Simulation summary

At the PET-MAD-S 1.6 (machine-learned potential) level, FrGaS2 (space group #15) shows a volume of 33.2 Å³ per atom.
According to BEEF-vdW, Al8NbPt6 (space group #162) (large pair separation) (remark: doubtful: it includes the strain energy of another functional's geometry) has an interaction energy of the pair (negative for attraction) of -0.045 eV.
According to r2SCAN+SOC, a substitutional Ga impurity at the Al site (site 2 of 2) in Al3La9N2 (space group #164) (1 out of 6) (remark: doubtful: it includes the strain energy of another functional's geometry) has a substitution energy of -0.32 eV.
According to BEEF-vdW, the (100) surface of La3Cu (space group Pnma) (10.5 Å film) has a computed band gap of 0.00 eV.
At the DFT (PBEsol) level, the FrInO2 (110) surface (space group #122) (15.7 Å thick) shows an electron affinity of 3.26 eV.
According to PET-OMat-S (machine-learned potential), Al2AsGaIn3N5 (space group #8) has a shear modulus (Hill average) of 47.36 GPa, a Young's modulus (Hill average) of 124.7 GPa, a highest zone-centre vibration of the computed cell of 628.5 cm⁻¹, an energy of mixing from In3Ga3N5As and In3Al3N5As in the Cm structure of -9.877 meV/atom, a Poisson's ratio (Hill average) of 0.316 and a Vickers hardness (empirical estimate) of 7.152 GPa.
According to SevenNet-l3i5 (machine-learned potential), the (010) surface of Ca3Pt4Ga2 (space group C2/m) (4.2 Å film) has a surface energy of 0.87 J/m².
According to r2SCAN+D3(BJ), a substitutional P impurity at the O site (next to 1 Ge and 1 Hf) in Ge2HfO9Sr3 (space group #164) (1 out of 27) has a net spin moment of the cell of 1 μB and a largest spin moment on one atom of 0.378 μB.
At the HISS+SOC level, the Au2CsF7 (001) surface (space group #15) (6.3 Å thick) (remark: doubtful: it includes the strain energy of another functional's geometry) shows a surface energy of 0.07 J/m².
At the DFT-LDA level, FeNbO6Pb2 (space group #225) shows a net magnetic moment of 0.45 μB per atom.
According to rev-vdW-DF2, 1T'-molybdenum ditelluride has a volume of 25.8 Å³ per atom. When MoTe2 (P63/mmc) is measured, the volume is 24.96 Å³/atom (diffraction).
According to DFT (PBEsol), the ClF2GeRb (010) surface (space group #11) (9.0 Å thick) has an ionization potential of 5.64 eV.
According to DFT (PBEsol), LaRu (space group #194) (remark: without LO-TO splitting) has a highest zone-center phonon frequency of 292 cm⁻¹.
According to HSE06 hybrid DFT, the MgS2Zn (010) surface (space group #62) (3.7 Å thick) (remark: doubtful: the cells may differ in a second way, such as a distortion that only some of them made, so their differences needn't come from the stated change) has a computed smallest direct gap of 4.373 eV.
At the LAK level, Be3CuS4 (space group #215) (remark: doubtful: it includes the strain energy of another functional's geometry) shows a formation energy of -0.92 eV per atom.
At the r2SCAN meta-GGA level, a neutral vacancy on the Ga sublattice (next to 8 Ta) in Ga5Ta6 (space group #194) (calculated in a cell of 44 atoms) shows a density of states within about 0.4 eV of the Fermi level of 0.415 states/eV per atom.
According to SevenNet-0 (machine-learned potential), a neutral vacancy on the Ti sublattice in MAX-phase CGeTi2 (32-atom cell, μi = μi(pure element)) has a formation energy of 3.99 eV.
At the r2SCAN meta-GGA level, a neutral vacancy on the Pd sublattice in CuFePdPt (space group #119) (calculated in a cell of 32 atoms) shows a density of states within about 0.4 eV of the Fermi level of 0.443 states/eV per atom, a spin polarisation near the Fermi level of -43.69 %, a net spin moment of the cell of 31.95 μB and a largest spin moment on one atom of 3.506 μB.
According to HSE06 hybrid DFT, CuAgAu2Ga4O8 (space group C2/m) has an energy of mixing from AgAu3Ga4O8 and Cu3AgGa4O8 in the R-3m structure of 0.258 meV/atom.
According to DFT-LDA, a sheet of Zr4S7Se (space group Cm) (1 layer) has an electron affinity of 5.55 eV.
At the r2SCAN meta-GGA level, Al2B3N5 (space group #119) shows a lattice constant a of 2.744 Å and a lattice constant c of 20.08 Å.
At the HSEsol level, a neutral In vacancy (site 2 of 4) in In2Al2N3Sb (space group Pm) (32-atom cell) (remark: doubtful) shows a density of states within about 0.4 eV of the Fermi level of 0.103 states/eV per atom.
According to DFT (PBEsol), the BiIrSe (010) surface (space group #14) (9.5 Å thick) has a work function of 4.53 eV.
At the MS2 level, a substitutional Sn impurity at the Ir site in Cr3Ir (space group #223) (dopant: Sn, 12.5%) shows a density of states within about 0.4 eV of the Fermi level of 1.202 states/eV per atom.
At the HSE06+D3(BJ) level, Pd2SSeTe2 (space group #156) shows a density of states within about 0.2 eV of the Fermi level of 0.298 states/eV per atom.
According to r2SCAN+SOC, a substitutional Bi impurity at the vanadium site in A15 PtV3 (space group #223) (1 out of 24) has a density of states within about 0.4 eV of the Fermi level of 1.057 states/eV per atom.
According to MACE-MPA-0 (machine-learned potential), Y3Sc2GaSe6 (space group Cm) has a volume of 23.4 Å³ per atom.
At the HSE06 hybrid DFT level, Ag5Al6AuSc6 (space group #143) shows a computed band gap of 0.00 eV.
At the HSE06 hybrid DFT level, a substitutional C impurity at the O site in double perovskite GeLa2MgO6 (dopant: C, 8.33%) shows a lattice constant a of 5.495 Å, a lattice constant c of 13.70 Å, a mean distance from the doped site to its 2 nearest neighbours of 2.084 Å and a change in volume per atom of 3.060 %.
At the PET-OMat-S (machine-learned potential) level, Fe2Ir5Ni2 (space group C2/m) (remark: not the ground state) shows a bulk modulus of 208 GPa.
According to r2SCAN+SOC, the Ir4Nb5Pd (101) surface (space group #123) (8.4 Å thick) has a work function of 4.12 eV.
At the r2SCAN meta-GGA level, AsCdPSr2 (space group #36) shows a hole mass (harmonic mean over directions) of 0.353 m_e.